Calculated properties

Experiment gives PbS (cubic, Fm-3m) at ambient pressure a band gap of 0.41 eV (298 K). With GW (G₀W₀@PBEsol), we obtain for galena (PbS) (No. 225) (at 1 GPa) a theoretical E_g of 0.54 eV.
When MgGeN2 (Pna21) is measured, the band gap is 4.28 eV (film, optical transmittance). With mBJ, we obtain for MgGeN2 (P3m1) a theoretical min. direct gap of 1.257 eV.
In experiments on Ti2CGe (MAX phase, P63/mmc) at ambient pressure, a = 3.07, c = 12.93 Å. In experiments on Ti2CGe (P63/mmc) at ambient pressure, the density is 5.68 g/cm³ (theoretical density from lattice parameters). Calculations on MAX-phase Ti2CGe (at 3 GPa) with PBEsol yield a cell length a of 3.035 angstrom, a lattice parameter c of 12.81 angstrom, a D_calc of 5.860 g/cm3, a mean nearest-neighbor separation of 2.247 angstrom, a minimum first-shell distance around Ge of 2.699 angstrom and a maximum first-shell Ge–neighbour separation r_max of 3.035 angstrom.
Calculations on GaB2N2P (No. 119) with PBEsol (remark: doubtful) yield a mean clamped-ion dielectric constant of 7.635 and a directionally averaged long-wavelength refractive index of 2.763.
Calculations on rock-salt CaTe (at 1.5 GPa) with PBEsol yield a direction-averaged hole mass m_h (harmonic mean) of 0.294 mₑ, a G_H of 27.57 GPa, an E_Hill of 69.12 GPa, a single-crystal elastic constant C11 of 110.1 GPa and a single-crystal elastic constant C12 of 15.00 GPa.
Calculations on CsO (Immm) (-1.2% biaxial strain in the (001) plane) with PET-MAD-S 1.6 (machine-learned potential) yield a strain energy of 1.244 meV/atom and a mean in-plane stress σ_∥ (positive = tensile) of -0.640 GPa.
Measurements on NbN (Fm-3m) find a plasma energy of 9.15 eV (film, Drude-Lorentz fit to a published dielectric function) and a plasma energy of 10.6 eV (film, ellipsometry). Calculations on WC-type NbN (No. 187) with AM05 yield a DOS within ~0.2 eV of E_F of 0.119 states/eV per atom, an isotropically averaged Drude plasma energy of 1.669 eV, an in-plane Drude plasma frequency of 1.780 eV, a direction-averaged resistivity scaling figure of merit (ρ_0λ) of 56.33 10⁻¹⁶ Ω m², a ρ_0λ within the basal plane of 50.52 10⁻¹⁶ Ω m² and a (ρλ)_c of 73.15 10⁻¹⁶ Ω m².
With r2SCAN, we obtain for NiAs-type SnCu a ρ_0λ within the basal plane of 8.614 10⁻¹⁶ Ω m² and a (ρλ)_c of 10.17 10⁻¹⁶ Ω m².
With r2SCAN, we obtain for AuCu3-type YIn3 (Pm-3m) a DOS within ~0.2 eV of E_F of 0.422 states/eV per atom and a ⟨v_F⟩ of 7.323 10⁵ m/s.
With EAM (force field), we obtain for CoCuAg2 (No. 225) a volume of 14.5 A^3/atom.
Calculations on YGa2 (P6/mmm) with PBEsol yield an incompressibility of 81 GPa.
With PBEsol, we obtain for SiTaC2 (No. 166) (remark: without LO-TO splitting) an ω_max(Γ) of 746 1/cm.
Calculations on ordered Sn0.5Ge0.25Si0.25 (No. 115) with PW91 yield a theoretical E_g of 0.00 eV.
With GLLB-SC, we obtain for MgZnSe2 (R-3m) (remark: doubtful) a direction-averaged hole mass m_h (harmonic mean) of 0.595 mₑ.
With LDA, we obtain for NiAs-type NiTe a lowest zone-center optical phonon frequency (negative if imaginary) of 104.9 1/cm.
When RbF (Fm-3m) is measured, the volume is 22.43 Å³/atom (diffraction). Calculations on rock-salt RbF with PBE yield a volume of 23.7 A^3/atom.
With r2SCAN, we obtain for Sr2ZnAs2 (No. 139) a D_calc of 4.053 g/cm3, a mean nearest-neighbor separation of 2.610 angstrom, a cell length a of 4.514 angstrom, a lattice parameter c of 15.71 angstrom and an average distance from the As site to its first coordination shell of 2.278 angstrom.
As measured, Tl (Im-3m) has a C11 of 43 GPa (at 523 K, by inelastic neutron scattering) and a C12 of 39 GPa (at 523 K, by inelastic neutron scattering). As measured, Tl (P63/mmc) has a shear modulus of 2.7 GPa. As measured, Tl (hexagonal, P63/mmc) has a Young's modulus of 8.1 GPa. Calculations on body-centered cubic Tl with PBE yield a DOS within ~0.2 eV of E_F of 0.457 states/eV per atom, a ⟨v_F⟩ of 12.48 10⁵ m/s, a G_H of 6.11 GPa, an E_Hill of 17.03 GPa, a single-crystal elastic constant C11 of 30.60 GPa and a single-crystal elastic constant C12 of 24.46 GPa.
Experimentally, AlH3 (R-3c) at ambient pressure has a = 4.449, c = 11.804 Å (powder) and a density of 1.48 g/cm³. Calculations on AlH3 (No. 167) (at 6 GPa) with PBEsol yield a cell length a of 4.136 angstrom, a lattice parameter c of 11.50 angstrom, a D_calc of 1.755 g/cm3, a mean nearest-neighbor separation of 1.702 angstrom, a minimum first-shell distance around Al of 1.702 angstrom and a maximum first-shell Al–neighbour separation r_max of 1.702 angstrom.
With PBEsol, we obtain for Mg3STe2 (No. 119) a volume of 29.3 A^3/atom.
With r2SCAN, we obtain for Zr3MoAl2N2 (No. 156) a theoretical E_g of 0.00 eV.
Calculations on TiTaCu2 (No. 47) with PBEsol yield a Poisson's ratio (Voigt–Reuss–Hill average) of 0.350, a longitudinal sound speed in the polycrystalline material of 4.798 km/s, a transverse sound velocity v_t of the polycrystalline aggregate of 2.305 km/s and a Debye temperature from elastic wave velocities of 319.5 K.
Calculations on ordered Sc0.5Al0.5N (No. 129) with PBEsol yield a G_H of 173.3 GPa, an E_Hill of 413.1 GPa, a single-crystal elastic constant C11 of 453.6 GPa, a single-crystal elastic constant C12 of 57.96 GPa and a single-crystal elastic constant C13 of 139.9 GPa.
Calculations on CdPb3F8 (No. 221) with PBE yield an electron band mass of 1.63 mₑ.
When KF (Fm-3m) at ambient pressure is measured, a = 5.347 Å (298 K). When KF (cubic, Fm-3m) at ambient pressure is measured, the density is 2.48 g/cm³ (298 K). Calculations on KF (No. 225) (at 15 GPa) with PBEsol yield a cell length a of 4.883 angstrom, a D_calc of 3.314 g/cm3, a mean nearest-neighbor separation of 2.442 angstrom, a minimum first-shell distance around K of 2.442 angstrom, a maximum first-shell K–neighbour separation r_max of 2.442 angstrom and a relative volume change of -21.43 %.
With PBEsol, we obtain for Ag3Sn (Pm-3m) an incompressibility of 100 GPa.
With HSE06, we obtain for cubic Rb2GeF6 (on the lattice of Rb2PdF6) a theoretical min. direct gap of 8.691 eV.
Experiment gives unstrained BN (hexagonal, P63/mmc) a band gap of 6.4 eV (approximate). Calculations on w-BN (-1.2% biaxial strain in the (10-10) plane) with non-SCC DFTB (tight binding) yield a theoretical E_g of 8.73 eV.
Calculations on CSi3 (P3m1) with PBEsol yield a DOS within ~0.2 eV of E_F of 0.271 states/eV per atom.
Calculations on K2Te (Fm-3m) (-2% biaxial strain in the (001) plane) with PBE yield a strain energy of 3.124 meV/atom and a mean in-plane stress σ_∥ (positive = tensile) of -0.555 GPa.
With PBEsol, we obtain for TaWSi4 (P4/mmm) a cell length a of 3.225 angstrom, a lattice parameter c of 7.988 angstrom, a D_calc of 9.536 g/cm3 and a mean nearest-neighbor separation of 2.630 angstrom.
Experiment gives TaGa3 (I4/mmm) a volume of 16.05 Å³/atom (diffraction). With PBE, we obtain for TaGa3 (I4/mmm) a volume of 16.1 A^3/atom.